Task: estimate the r²SCAN result for V₅MnFe₄ [#123] (remark: doubtful).
Answer: magnetic moment 0.3 μB per atom

Task: estimate the OFR2 result for ScHf₂Fe₉ [#166] ((0001) in-plane biaxial strain of +4.5%).
Answer: magnetic moment 1.4 μB per atom

Task: estimate the AM05 result for BaCrS2 [P4/nmm] (spins up-down-up-down).
Answer: magnetic moment 0.0 μB per atom

Task: estimate the v2-sregTM result for Fe5Co3NiPd [Cm] (+1.5% uniaxial strain along [010]).
Answer: magnetic moment 2.0 μB per atom

Q: What does HSE give for CoCuAuNi₂ [#99] (remark: doubtful: the cell isn't fully relaxed)?
A: The magnetic moment is 0.8 μB per atom.

Task: estimate the GGA-PBEsol result for CrSb2 [Pnn2] (+1% uniaxial strain along [100]).
Answer: magnetic moment 0.0 μB per atom
As measured, unstrained CrSb2 (I4/mcm) has a saturation moment per atom of 0.4 μB (saturation moment).

Q: What does WC give for TiIrCoCu [#216]?
A: The magnetic moment is 0.1 μB per atom.

Q: What does optB88-vdW give for HfMnAu₆ [#12]?
A: The magnetic moment is 0.5 μB per atom.

Task: estimate the HSE result for Ti₂AgAl₃ [#194].
Answer: magnetic moment 0.3 μB per atom

Task: estimate the HSE result for BiNi2GaO6 [R3] (-1.2% biaxial strain in the (11-20) plane).
Answer: magnetic moment 0.2 μB per atom

Q: What does GGA-PBEsol give for BaCo₂Si [#194] ((0001) in-plane biaxial strain of -2.4%)?
A: The magnetic moment is 0.2 μB per atom.

Q: What does r²SCAN give for SrPbZrVO6 [F-43m]?
A: The magnetic moment is 0.1 μB per atom.